When Cs$_{2}$NaCdF$_{6}$ in Fm$\bar{3}$m is calculated with SevenNet-0 (machine-learned potential), the bulk modulus is 31 GPa. When NbSi$_{2}$ (niobium disilicide) in Cmcm ((001) in-plane biaxial strain of +2.4%) is calculated with GGA-PBEsol, the volume is 15 Å³ per atom. As measured, unstrained NbSi2 (P6222) has a volume of 14.60 Å³/atom (diffraction). We ran rVV10 on C$_{4}$O$_{6}$ in P2$_{1}$/c (pressurized to 8 GPa) and found that its calculated smallest direct gap is 3.401 eV. We ran rev-vdW-DF2 on K$_{3}$TaSe$_{3}$S in Cm (remark: doubtful) and found that its electron effective mass is 2.36 electron masses. When Pd$_{3}$In in Pm$\bar{3}$m (uniaxial [001] strain of +1%) is calculated with mBEEF, the density of states within about 0.2 eV of the Fermi level is 0.781 states/eV per atom, the mean Fermi velocity is 3.705 10⁵ m/s, the energy relative to the unstrained cell is 0.210 meV/atom and the uniaxial stress, positive in tension is 0.438 GPa. We ran LDA on HP3-silicon disulfide and found that its volume is 20 Å³ per atom. In experiments on it, the volume is 21.34 Å³/atom (diffraction). When BaAl$_{5}$ in P6/mmm is calculated with PET-OMat-S (machine-learned potential) (remark: without LO-TO splitting), the highest zone-center phonon is 304 cm⁻¹. We ran GGA-PBEsol on HfZr$_{2}$Zn$_{3}$ in P4/mmm (remark: without LO-TO splitting) and found that its highest zone-center phonon is 199 cm⁻¹. When Cs$_{3}$RbTlBr$_{5}$ in P1 is calculated with HSE, the shear modulus (Hill average) is 5.47 GPa, the Young's modulus (Hill average) is 14.07 GPa, the highest zone-centre vibration of the computed cell is 82.48 cm⁻¹, the energy of mixing from Cs4TlBr5 and Rb4TlBr5 in the I4 structure is 2.898 meV/atom, the Poisson's ratio (Hill average) is 0.287 and the longitudinal speed of sound in a polycrystal is 2.162 km/s. We ran GGA-PBEsol on ordered GaP$_{0.8}$Sb$_{0.2}$ in Cm (lattice fixed to that of Ga$_{5}$As$_{4}$Sb) and found that its calculated smallest direct gap is 0.221 eV. We ran GGA-PBEsol on Nb$_{3}$MoRu$_{2}$ in P4/mmm and found that its resistivity times mean free path, ρλ (along c) is 14.83 10⁻¹⁶ Ω m², its Poisson's ratio (Hill average) is 0.358, its longitudinal speed of sound in a polycrystal is 5.875 km/s, its transverse speed of sound in a polycrystal is 2.765 km/s and its elastic Debye temperature is 369.6 K. When ScAsO$_{3}$ in R3m is calculated with HSE, the calculated band gap is 5.7 eV. We ran PET-OMAD-S (machine-learned potential) on L12 PdCu$_{3}$ (remark: without LO-TO splitting) and found that its highest zone-center phonon is 244 cm⁻¹. We ran GGA-PBEsol on tetragonal KRb3Mg4Bi4 in I4mm and found that its shear modulus (Hill average) is 12.42 GPa, its Young's modulus (Hill average) is 30.87 GPa, its highest zone-centre vibration of the computed cell is 243.6 cm⁻¹, its energy of mixing from RbMgBi and KMgBi in the P4/nmm structure is 1.125 meV/atom, its Poisson's ratio (Hill average) is 0.242 and its longitudinal speed of sound in a polycrystal is 2.728 km/s. We ran GGA-PBEsol on CdZn$_{5}$S$_{4}$Te$_{2}$ in P3m1 and found that its lowest optical phonon at the zone centre (negative if imaginary) is 21.64 cm⁻¹. We ran GGA-PBEsol on Be$_{3}$CdZn$_{3}$S$_{7}$ in R3m and found that its hole mass (harmonic mean over directions) is 0.747 m_e, its shear modulus (Hill average) is 37.40 GPa, its Young's modulus (Hill average) is 97.16 GPa, its elastic constant C11 is 129.9 GPa and its elastic constant C12 is 51.13 GPa. We ran HSE06+BSE on Ga3PO7 in R3m and found that its refractive index at 589 nm with excitons is 1.831. When Mg$_{2}$BeSe$_{3}$ in Cc is calculated with GGA-PBEsol, the electron effective mass is 0.19 electron masses. We ran r²SCAN on PNO in Cc ((001) in-plane biaxial strain of -1.5%) and found that its energy relative to the unstrained cell is 1.940 meV/atom and its mean in-plane stress, positive in tension is -1.246 GPa. We ran HSE on CsRbH$_{2}$S$_{2}$ in Pm ((100) in-plane biaxial strain of -0.75%) (remark: doubtful: the differences between the cells may be largely numerical noise or rounding; without LO-TO splitting) and found that its highest zone-center phonon is 2686 cm⁻¹. When WIr3 in Pm-3m is calculated with r²SCAN, the volume is 14 Å³ per atom. As measured, WIr3 (P63/mmc) has a volume of 14.35 Å³/atom (diffraction). When YbLu3Co8 in P-4m2 is calculated with PBEsol+SOC (remark: 4f moments left out), the magnetic moment is 0.7 μB per atom. We ran r²SCAN on TaMo in Imma and found that its phonon-limited resistivity at 300 K is 7 μΩ cm. We ran HSE on YZnSi in I41md and found that its bulk modulus is 90 GPa. When Ga$_{3}$AsBi$_{2}$ in P3m1 is calculated with r²SCAN (remark: metallic, and in good metals electrons carry most of the heat; the lattice part leaves out scattering by electrons, so may be too high), the lowest optical phonon at the zone centre (negative if imaginary) is 30.67 cm⁻¹, the mean lattice thermal conductivity at 300 K is 9.163 W/(m K), the lattice thermal conductivity across the c axis at 300 K is 9.535 W/(m K) and the mean lattice thermal conductivity at 300 K with a single isotope of each element is 9.223 W/(m K). We ran AM05 on HfNb$_{2}$C$_{3}$ in P$\bar{3}$m1 and found that its volume is 11 Å³ per atom. When NBrCl in P$\bar{1}$ ((100) in-plane biaxial strain of +1.6%) is calculated with LDA, the calculated smallest direct gap is 1.830 eV. We ran rVV10 on KTaO$_{3}$ (potassium tantalate) in Pm$\bar{3}$m and found that its volume is 13 Å³ per atom. Experiment gives it a volume of 12.69 Å³/atom (298 K, diffraction). When ordered AlP$_{0.25}$As$_{0.75}$ in Amm2 (pressurized to 2 GPa) is calculated with PET-OMAD-S (machine-learned potential), the mean lattice thermal conductivity at 300 K is 41.19 W/(m K) and the mean lattice thermal conductivity at 300 K with a single isotope of each element is 41.19 W/(m K). When CaMgIn in I4/mmm is calculated with WC, the density of states within about 0.2 eV of the Fermi level is 0.706 states/eV per atom. When Sc$_{2}$InYN$_{4}$ in Cmmm is calculated with GGA-PBEsol, the electron effective mass is 0.28 electron masses. We ran N12 on TiAgAl2 in Fm-3m and found that its volume is 16 Å³ per atom.